First-principles data

NiCu2 [I4/mmm] was studied in LDA (remark: without LO-TO splitting), where its top optical phonon equals 271 cm⁻¹.
Within PBE, C1b NiMnSb is found to have a density of states within about 0.2 eV of the Fermi level of 0.240 states/eV per atom, a mean Fermi velocity of 8.220 10⁵ m/s, a spin polarisation near the Fermi level of 94.93 % and a largest spin moment on one atom of 3.540 μB. Measurements on it find an ordered moment of 3.85 μB (for Mn, XMCD sum rules).
WTeO6 [P4mm] was studied in HSE06@PBE, where its calculated band gap equals 2.16 eV.
AgCuAl2 [Cm] (-0.8% uniaxial strain along [001]) was studied in PBE, where its lattice constant a equals 9.078 Å, its lattice constant b equals 3.032 Å, its lattice constant c equals 4.545 Å, its density equals 6.091 g/cm³, its mean distance to the nearest neighbour equals 2.659 Å and its shortest distance from Ag to its first shell of neighbours equals 2.652 Å.
An atomically thin sheet of ordered ZrS1.25Se0.75 (+1.6% biaxial strain in its plane) was studied in GFN1-xTB (tight binding), where its hole mass (harmonic mean over directions) equals 1.686 m_e, its energy relative to the unstrained cell equals 4.222 meV/atom and its mean in-plane stress, positive in tension equals 0.973 N/m.
Within GFN1-xTB (tight binding), ordered AlSb0.25As0.5P0.25 [P-42m] is found to have a volume of 22.4 Å³ per atom.
Sr2TiSnO6 [P4/mmm] was studied in r2SCANh, where its calculated smallest direct gap equals 3.615 eV.
Within RPBE, HfTeF2 [P4/mmm] is found to have a lowest optical phonon at the zone centre (negative if imaginary) of -137.4 cm⁻¹.
ordered Si0.25Ge0.75 [P-4m2] (+1.2% biaxial strain in the (001) plane) was studied in PBE, where its energy relative to the unstrained cell equals 2.536 meV/atom and its mean in-plane stress, positive in tension equals 1.467 GPa.
Within PBEsol, Ba2Ag2PBi [P-6m2] (+1.5% biaxial strain in the (11-20) plane, other dimensions held) is found to have a mean in-plane stress, positive in tension of 1.411 GPa.
HfNbO4 [P-4m2] (at 1.5 GPa) was studied in PBE, where its change in volume equals -0.851 %.
Within EAM (force field), MgAl2 [Cmmm] is found to have a volume of 18.2 Å³ per atom.
Within LDA, SnGeSeTe [P4mm] (remark: without LO-TO splitting) is found to have a top optical phonon of 167 cm⁻¹.
Within PBE, ordered Sn0.5Ge0.5Si2N4 [Pm] is found to have a lowest optical phonon at the zone centre (negative if imaginary) of 97.12 cm⁻¹, a mean electronic relative permittivity of 4.769 and a long-wavelength refractive index (mean over directions) of 2.184.
HfTa3Si2Ge2 [Pm] was studied in PBE, where its volume equals 16.5 Å³ per atom.
Within PET-OMat-S+D3(BJ) (machine-learned potential), ordered InTe0.5Se0.25S0.25 [P3m1] is found to have an elastic constant C44 of 10.71 GPa.
Within PBE, La2FeAlO6 [R-3] (remark: doubtful: it includes the strain energy of another functional's geometry) is found to have an energy of formation of -2.83 eV per atom.
Within PET-OMat-S (machine-learned potential), PbSnSe2 [R-3m] is found to have an energy of formation of -0.50 eV per atom.
Within r2SCAN, Rb2CdCoF6 [Cmmm] is found to have a net moment of 0.30 μB per atom.
Within PBEsol, V3PdCu3Mg [P4mm] is found to have an energy of formation of 0.07 eV per atom.
K2SrNiN6O12 [Fm-3] (at 4.5 GPa) was studied in PBEsol, where its net moment equals 0.09 μB per atom.
MoTaTe4 [P-6m2] was studied in LDA, where its energy of formation equals -0.31 eV per atom.
Ba2ZrSnO6 [C2/m] (on the lattice of Pb2ZrSnO6) was studied in PBE, where its mean electron mass equals 0.39 electron masses.
Within PBE, Ni3Ag3Sn2 [P-4m2] (-3% biaxial strain in the (110) plane, other dimensions held) is found to have a calculated band gap of 0.00 eV.